DFT results

BLYP run on Cd3ZnSe4 (No. 115) finished: formation energy = -0.7 eV/atom
r2SCAN run on K2Li2TiSe4 (No. 21), applied [100]–[001] shear of +2.25% finished: mean distance to the nearest neighbour = 2.666 Å, shortest distance from K to its first shell of neighbours = 3.487 Å, longest distance from K to its first shell of neighbours = 3.989 Å
PBEsol run on Sc4SiGeS2 (No. 119), at the lattice parameters of Y4SiGeS2 (remark: doubtful) finished: resistivity at 300 K = 60 μΩ cm
r2SCAN+D3(BJ) run on Rb2NaRhBr6 (No. 164) finished: electron effective mass = 1.01 m_e
vdW-DF2 run on PbCl2 (No. 11), biaxial ε∥ = +1%, (100) plane finished: lowest optical phonon at the zone centre (negative if imaginary) = 39.26 cm⁻¹
HSE06 run on LiB (No. 194) finished: density of states within about 0.2 eV of the Fermi level = 0.127 states/eV per atom
HSE06 run on AgInSe2 (R-3m), -1.5% uniaxial strain along [1-100] finished: energy relative to the unstrained cell = 1.096 meV/atom, uniaxial stress, positive in tension = -1.196 GPa
PBEsol+D3 run on CaZn2SSe2 (No. 119) finished: electron effective mass = 0.19 m_e
LDA+SOC run on TeCl3 (No. 8), at 6 gigapascals finished: theoretical band gap = 2.4 eV
AM05 run on BaLu2O3 (No. 164) finished: volume = 15 Å³/atom
r2SCAN run on CaNbB4 (No. 191) finished: lattice constant a = 3.109 Å, lattice constant c = 7.489 Å, density = 4.668 g/cm³, mean distance to the nearest neighbour = 2.062 Å, mean distance from Ca to its 12 nearest neighbours = 2.738 Å
LDA run on kotulskite (PdTe) (P63/mmc) finished: volume = 20 Å³/atom [experiment: volume 21.17 Å³/atom (diffraction)]
revTPSS run on BaRu2Sb2 (No. 139) finished: theoretical band gap = 0.0 eV
r2SCAN+rVV10 run on VSTe (P3m1) finished: lowest optical phonon at the zone centre (negative if imaginary) = 19.81 cm⁻¹
AM05 run on ScZrRuIr (No. 216) (remark: doubtful) finished: mean Fermi velocity = 3.611 10⁵ m/s
PET-OMat-S (machine-learned potential) run on Ti2HfBi (No. 123), at the lattice parameters of Ti2TaBi (remark: without LO-TO splitting) finished: highest zone-center phonon = 226 cm-1